First-principles data

According to DFT-PBE, defect chalcopyrite CdGa2Te4 (space group #82) has a mean atomic volume of 33.7 Å3/atom. In the lab, it shows a volume of 31.32 Å³/atom (diffraction).
At the DFT-PBE level, Tl2InGaSe4 (space group #121) (under uniaxial strain of +3% in the [001] direction) shows a mean atomic volume of 29.2 Å3/atom.
At the DFT (LDA) level, PdNiSi2 (space group #31) shows a mean atomic volume of 13.0 Å3/atom.
At the DFT-PBEsol level, TiNb (space group Pmmn) shows a formation energy per atom of 0.10 eV atom⁻¹.
At the DFT-PBE level, VCo2Si6 (space group #164) shows an electronic density of states near the Fermi level (within about 0.2 eV) of 0.386 states/eV per atom.
According to GFN1-xTB (tight binding), TiWS2Se2 (space group #187) has a lowest zone-center optical phonon frequency (negative if imaginary) of 11.76 cm^-1.
According to DFT-PBEsol, SnPbSi2P2As2 (space group #8) (using the SnPbGe2P2As2 cell parameters) has a mean nearest-neighbour distance of 2.517 angstrom and an average Si-site bond length (5 nearest neighbors) of 2.523 angstrom.
At the DFT-PBE level, Ga3AlP3As (space group Cm) (+2.4% biaxial strain in the (001) plane) shows an energy relative to the unstrained structure of 8.940 meV per atom and an average in-plane stress (σ_xx + σ_yy)/2 (tensile > 0) of 2.773 GPa.
According to vdW-DF-cx, β-Co has a mean atomic volume of 10.5 Å3/atom. In the lab, it shows a volume of 11.13 Å³/atom (291 K, diffraction).
At the DFT-PBE level, hcp Hf (space group #194) shows an elastic modulus C33 of 195.8 GPa, an elastic modulus C44 of 54.69 GPa, a free-carrier plasma energy averaged over all directions of 4.135 eV, an ab-plane unscreened plasma frequency of 4.074 eV, a ħω_p,c of 4.255 eV and a product of resistivity and electron mean free path, averaged over directions of 13.86 10⁻¹⁶ Ω m². When it is measured, the C33 is 196.9 GPa (α, hcp, single crystal, 298 K, adiabatic) and the C44 is 55.7 GPa (hcp, 298 K).
At the GW (G0W0@LDA) level, cubic K3Sb (space group Fm-3m) (at 1 GPa) shows a calculated E_gap of 2.11 eV. Experimentally, K3Sb (cubic, Fm-3m) has a band gap of 1.4 eV (p-type photocathode).
At the SevenNet-l3i5 (machine-learned potential) level, MnFe2Pd2Ni7 (space group Pmm2) shows a compression modulus of 168 GPa.
At the mBJ level, NaCrSe2 (space group R-3m) (+3% biaxial strain in the (0001) plane) shows a maximum local spin moment of 2.879 μ_B. As measured, unstrained NaCrSe2 (R-3m) has an ordered moment of 2.3 μB (for Cr, neutron diffraction).
At the DFT-PBE level, Sr2TiNbO6 (space group #123) ((110) biaxial strain, ε = -0.8%) shows an electronic density of states near the Fermi level (within about 0.2 eV) of 0.207 states/eV per atom.
According to PBE+U, Rb2Li3NiO4 (space group #72) has a magnetization M of 0.00 μB/atom.
According to DFT-r2SCAN, a sheet of BiSbSeTe2 (remark: doubtful) has an electron affinity (EA) of 4.41 eV.
According to DFT-PBE, Zn5STe4 (space group #139) (remark: doubtful) has a mean atomic volume of 24.3 Å3/atom.
According to DFT-PBEsol, Ga2AlAs3 (space group P3m1) (+2% uniaxial strain along [11-20]) has a mean atomic volume of 23.2 Å3/atom.
According to rigid-ion Morse (force field), BaSrTi2O6 (space group #38) ((001) biaxial strain, ε = +3%) (remark: doubtful) has an energy relative to the unstrained structure of 22.85 meV per atom and an average in-plane stress (σ_xx + σ_yy)/2 (tensile > 0) of 9.341 GPa.
At the rSCAN level, LaFeO3 (space group #156) shows a maximum local spin moment of 4.028 μ_B. As measured, LaFeO3 (orthorhombic perovskite, Pnma) has an ordered moment of 4.6 μB (for Fe).
According to PET-OMAD-S+D3(BJ) (machine-learned potential), ZrSnS4 (space group P2/m) (-2% uniaxial strain along [001]) has a lowest zone-center optical phonon frequency (negative if imaginary) of 56.10 cm^-1.
At the DFT-PBE level, HfZr3O8 (space group #38) (remark: doubtful) shows a m_h* (harmonic average over directions) of 1.584 mₑ.
At the DFT-PBEsol level, Na3Fe3GeO8 (space group #10) shows a formation energy per atom of -1.52 eV atom⁻¹.
According to PET-OMat-S (machine-learned potential), fcc Sc has a mean atomic volume of 24.7 Å3/atom. When Sc (Fm-3m) is measured, the volume is 23.41 Å³/atom (diffraction).
According to DFT-PBE, HfNiSi2 (space group #31) (under uniaxial strain of -0.75% in the [100] direction) has a mean atomic volume of 14.2 Å3/atom.
According to DFT-PBEsol, KAg2PS4 (space group #121) (pressure: 6 GPa) has a m_e* of 0.23 mₑ.
At the HSE06@PBE level, Ge5Si (space group Imm2) (+1.5% biaxial strain in the (001) plane) shows a calculated E_gap of 0.69 eV.
According to DFT-PBE, Sc4Fe2InAl (space group #47) ((010) biaxial strain, ε = -2.4%) has an a of 3.140 angstrom, a b-axis length of 6.545 angstrom, a length of lattice vector c of 6.834 angstrom, a ρ of 5.124 g/cm³, a mean nearest-neighbour distance of 2.761 angstrom and a shortest bond length from Fe to its first coordination sphere of 2.676 angstrom.
At the PBEsol+D3(BJ) level, In8P2As3Sb3 (space group #156) (remark: doubtful: it includes the strain energy of another functional's geometry) shows a formation energy per atom of -0.01 eV atom⁻¹.
According to r2SCAN+D3(BJ), Hf2CO2 (space group #139) has a formation energy per atom of -1.45 eV atom⁻¹.
According to PET-OMAD-S (machine-learned potential), InGa2SbBi2 (space group P3m1) has a mean atomic volume of 32.6 Å3/atom.
According to DFT-PBE, LaScO3 (space group #156) has a calculated E_gap of 3.51 eV. In experiments on LaScO3 (Pnma), the band gap is 6.0 eV (onset of optical conductivity).